When GeSiO4 (P3121) is calculated with G0W0 from r2SCAN, the calculated E_g^G₀W₀ is 8.20 eV.
We ran G0W0 from r2SCAN on Sc₂Si₉C₉O₄ (No. 156) and found that its calculated E_g^G₀W₀ is 1.99 eV.
Experimentally, Ca3WO6 (P21/c) has a band gap of 3.6 eV (powder, diffuse reflectance). When Ca3WO6 (P21/c) is calculated with G0W0 from r2SCAN, the calculated E_g^G₀W₀ is 5.31 eV.
We ran G0W0 from r2SCAN on BiGaHf2Ti4O16 (P2/c) and found that its calculated E_g^G₀W₀ is 3.32 eV.
We ran G0W0 from r2SCAN on Bi₂Mg₄O₉ (No. 165) and found that its calculated E_g^G₀W₀ is 3.33 eV.
When LiPrO₂ (No. 14) (against: Si) is calculated with G0W0 from r2SCAN (remark: 4f levels left out), the calculated E_g^G₀W₀ is 5.70 eV.
When Na₂MgTi(PO₄)₂(SO₄) (No. 9) is calculated with G0W0 from r2SCAN, the calculated E_g^G₀W₀ is 5.15 eV.
We ran G0W0 from r2SCAN on B2 barium telluride and found that its calculated E_g^G₀W₀ is 1.95 eV.
We ran G0W0 from r2SCAN on Mg2CdO3 (P-3m1) and found that its calculated E_g^G₀W₀ is 4.43 eV.
We ran G0W0 from r2SCAN on CsGaAl₂As₂Te₂ (No. 119) and found that its calculated E_g^G₀W₀ is 2.27 eV.
When Ca2Y2HfSi3O13 (P-1) is calculated with G0W0 from r2SCAN, the calculated E_g^G₀W₀ is 6.65 eV.
We ran G0W0 from r2SCAN on NaLi2Ba3Lu2YO9 (C2221) and found that its calculated E_g^G₀W₀ is 5.08 eV.
We ran G0W0 from r2SCAN on Rb₄Ca₃WO₈ (No. 194) and found that its calculated E_g^G₀W₀ is 4.54 eV.
When Ba2Sr2O(O2)3 (P4/mmm) is calculated with G0W0 from r2SCAN, the calculated E_g^G₀W₀ is 4.23 eV.
When barium orthotellurate (No. 148) is calculated with G0W0 from r2SCAN, the calculated E_g^G₀W₀ is 5.07 eV.
When corundum-type Mg₄Ta₂O₉ is calculated with G0W0 from r2SCAN, the calculated E_g^G₀W₀ is 6.94 eV.
We ran G0W0 from r2SCAN on LiZn₈GaSe₂S₈ (No. 4) and found that its calculated E_g^G₀W₀ is 3.26 eV.
We ran G0W0 from r2SCAN on Hg₂(HF)(OH)₂F₂ (No. 4) and found that its calculated E_g^G₀W₀ is 4.80 eV.
When Cs₃TaP₈ (No. 140) is calculated with G0W0 from r2SCAN, the calculated E_g^G₀W₀ is 2.42 eV.
When HoSbO₄ (No. 2) is calculated with G0W0 from r2SCAN (remark: 4f levels left out), the calculated E_g^G₀W₀ is 4.98 eV.
We ran G0W0 from r2SCAN on Mg3WN4 (Pnma) and found that its calculated E_g^G₀W₀ is 4.84 eV.
When GaV(P₂O₇)₂ (No. 4) is calculated with G0W0 from r2SCAN, the calculated E_g^G₀W₀ is 3.29 eV.
We ran G0W0 from r2SCAN on Ca3GeO4(O2) (Pnma) and found that its calculated E_g^G₀W₀ is 6.07 eV.
We ran G0W0 from r2SCAN on ordered CsMg₀.₇Zn₀.₃As (No. 25) and found that its calculated E_g^G₀W₀ is 1.59 eV.
We ran G0W0 from r2SCAN on Li2HgCl4 (Fd-3m) and found that its calculated E_g^G₀W₀ is 5.03 eV.
When Sr₃As₂S₆ (No. 161) (against: CdTe) is calculated with G0W0 from r2SCAN, the calculated E_g^G₀W₀ is 3.34 eV.
When CsMgScSe₂S (No. 11) is calculated with G0W0 from r2SCAN, the calculated E_g^G₀W₀ is 3.80 eV.
We ran G0W0 from r2SCAN on Nb₃V₅O₂₀ (No. 75) and found that its calculated E_g^G₀W₀ is 3.02 eV.
As measured, In2O3 (bixbyite, Ia-3) has a band gap of 2.9 eV (direct). When indium oxide (No. 166) is calculated with G0W0 from r2SCAN, the calculated E_g^G₀W₀ is 2.60 eV.
We ran G0W0 from r2SCAN on NaLaTe₂ (No. 166) and found that its calculated E_g^G₀W₀ is 2.41 eV.